Computed values

crystal, space group, system, functional, remark, result, experiment
VHfSSe3, "P3m1, #156", -, LDA, -, magnetization M 0.15 μ_B/atom, -
Ni6In2BiSb, Pmm2, -, r2SCAN, -, volume 15.8 Å³ per atom, -
ZrTiO4, I-4m2, -1.6% biaxial strain in the (001) plane, PBEsol, -, "strain-induced change in total energy 5.619 meV/atom; average in-plane normal stress (+ tensile, − compressive) -4.234 GPa", -
cubic BAs, F-43m, +2.25% shear strain between [110] and [001], r2SCAN, -, computed direct band gap 3.148 eV, "unstrained BAs (zinc blende, F-43m): smallest direct gap = 4.12 eV (300 K, spectroscopic ellipsometry)"
GeTiO4, "Cmmm, #65", -, SCAN, -, computed direct band gap 1.604 eV, -
ReSTe, "P-6m2, #187", P = 2 GPa, LDA, -, DOS within ~0.2 eV of EF 0.869 states/eV per atom, -
orthorhombic MgSiN2, Pna21, -, PBE, -, effective mass of electrons 0.36 m₀, -
ZrHfC2, Pmmn, -, optB88-vdW, -, DOS within ~0.2 eV of EF 0.141 states/eV per atom, -
ordered PdGe0.25Si0.75, "Pm, #6", +2.4% isotropic strain within the (001) plane, WC, -, DOS within ~0.2 eV of EF 0.233 states/eV per atom, -
SnSi4C5, I-4m2, -1.5% biaxial strain in the (001) plane, PBE, -, computed electronic band gap 0.99 eV, -
Heusler AuCuZn2, -, -, PBE+D3, -, DOS within ~0.2 eV of EF 0.240 states/eV per atom; mean carrier speed at the Fermi energy 13.72 10⁵ m/s, -
MgZn3O4, P3m1, +2% biaxial strain in the (0001) plane, rigid-ion Morse (force field), -, "strain-induced change in total energy 4.270 meV/atom; average in-plane normal stress (+ tensile, − compressive) 2.647 GPa", -
α-plumbous oxide, -, -1.5% isotropic strain within the (001) plane, rev-vdW-DF2, -, lattice strain Δd/d0 of the (001) planes 2.390 %, -
tetragonal yttrium dicarbide, "I4/mmm, #139", -, r2SCAN, -, DOS within ~0.2 eV of EF 0.242 states/eV per atom; mean carrier speed at the Fermi energy 9.665 10⁵ m/s, -
ordered W0.5Mo0.5S1.5Te0.5, "P3m1, #156", "(0001) biaxial strain, ε∥ = +1.6%, ε⊥ = 0", MACE-MPA-0+D3(BJ) (machine-learned potential), -, "strain-induced change in total energy 7.582 meV/atom; average in-plane normal stress (+ tensile, − compressive) 3.803 GPa", -
WMoS2Se2, P3m1, "-3.6% biaxial strain in the (0001) plane, other dimensions held", PBE+D3(BJ), doubtful: the gap is so narrow that the bands may be inverted, hole effective mass mh* harmonically averaged over directions 0.851 m₀, -